* CoNi3GeSi3 (R3), +1.5% biaxial strain in the (0001) plane: r²SCAN volume 11.5 Å³ per atom
* Zr$_3$Se$_2$ (I4/mmm, No. 139): rVV10 elastic constant C33 53.58 GPa, elastic constant C44 33.26 GPa, Poisson's ratio (Hill average) 0.220, longitudinal speed of sound in a polycrystal 4.351 km/s, transverse speed of sound in a polycrystal 2.608 km/s, elastic Debye temperature 304.2 K
* CoCuAl (I4mm, No. 107), under 8 GPa pressure: N12 volume 11.0 Å³ per atom
* Ti$_6$MnSb$_2$ (P-62m, No. 189): GGA-PBEsol density 6.363 g/cm³, mean distance to the nearest neighbour 2.627 Å, lattice constant a 7.277 Å, lattice constant c 3.332 Å, mean distance from the Mn site to its 6 nearest neighbours 2.414 Å
* NbWSe$_5$ (P2$_1$/m, No. 11), (100) plane strained biaxially by +0.8%: TM calculated band gap 0.00 eV
* Ta$_2$O$_5$ (C2/m, No. 12), (010) plane strained biaxially by -1.5%: LAK mean electron mass 0.73 electron masses
* NbCrSe$_5$ (P2$_1$/m, No. 11): rev-vdW-DF2 density of states within about 0.4 eV of the Fermi level 0.314 states/eV per atom, spin polarisation near the Fermi level 48.99 %, largest spin moment on one atom 2.732 μB
* Au$_6$ZnGa (Cmmm, No. 65), strained +0.75% in shear between [010] and [100]: GGA-PBEsol calculated band gap 0.00 eV
* Fe$_7$Pb (I4/mmm, No. 139): PET-OMat-S (machine-learned potential) lowest optical phonon at the zone centre (negative if imaginary) 102.6 cm⁻¹
* MgCdSe2 (P4/mmm): r2SCAN+D4 volume 21.7 Å³ per atom
* Co$_4$NiCu (P-6, No. 174): PET-OMat-S (machine-learned potential) (remark: without LO-TO splitting) top optical phonon 281 cm⁻¹
* NaSnF2Br (P21/m), on the lattice of NaSnF2Cl: LDA hole mass (harmonic mean over directions) 1.253 m_e
* Sc$_2$CrAu$_9$ (P4/mmm, No. 123): r²SCAN density 14.78 g/cm³, mean distance to the nearest neighbour 2.922 Å, lattice constant a 4.171 Å, lattice constant c 12.36 Å, mean distance from the Au site to its 12 nearest neighbours 2.938 Å
* PbH4 (C2/c), at 2 GPa: WC (remark: doubtful) hole mass (harmonic mean over directions) 0.880 m_e
* SiBi4Se7 (P-3m1): LDA energy of formation -0.29 eV per atom
* YMn2Co2 (I4/mmm), -1% biaxial strain in the (110) plane: MACE-MPA-0 (machine-learned potential) volume 15.3 Å³ per atom
* TaPt2Pd (Pmmn): vdW-DF volume 16.3 Å³ per atom
* C$_{30}$H$_{10}$F$_6$N$_2$O$_4$S$_2$ (P2$_1$/c, No. 14), under 4 GPa pressure: r2SCAN+D3(BJ) volume 9.3 Å³ per atom [observed: C30H10F6N2O4S2 (P21/c) at ambient pressure: volume = 11.15 Å³/atom (296 K, diffraction)]
* CoPd5 (Cmmm), at 7.5 GPa: LDA density of states within about 0.2 eV of the Fermi level 1.468 states/eV per atom, spin polarisation near the Fermi level -50.55 %, largest spin moment on one atom 2.039 μB
* Pb$_4$SnS$_2$Se$_3$ (R3m, No. 160): PET-OMat-S (machine-learned potential) (remark: without LO-TO splitting) top optical phonon 211 cm⁻¹
* ZrSPo (Pnma), +2% uniaxial strain along [100]: HSE06+D3(BJ) volume 26.4 Å³ per atom
* Ti$_3$W$_5$ (Im-3m, No. 229): MACE-MPA-0 (machine-learned potential) bulk modulus 202 GPa
* C$_6$H$_6$N$_4$O$_2$ (P-1, No. 2), (100) plane strained biaxially by -2%: SevenNet-0+D3(BJ) (machine-learned potential) energy relative to the unstrained cell 0.907 meV/atom, mean in-plane stress, positive in tension -0.823 GPa
* VFe5S8 (Pm), -0.8% biaxial strain in the (001) plane: r²SCAN density of states within about 0.4 eV of the Fermi level 0.647 states/eV per atom, energy relative to the unstrained cell 1.137 meV/atom, mean in-plane stress, positive in tension -1.374 GPa